Computed values

Formula & Symmetry & Method & Calculated bandgap [eV] & lab value \\
\hline
delafossite silver indium oxide & R-3m, no. 166 & GW (G0W0@r2SCAN) & 1.84 & band gap 2.05 eV (3-layer polytype, powder, diffuse reflectance) \\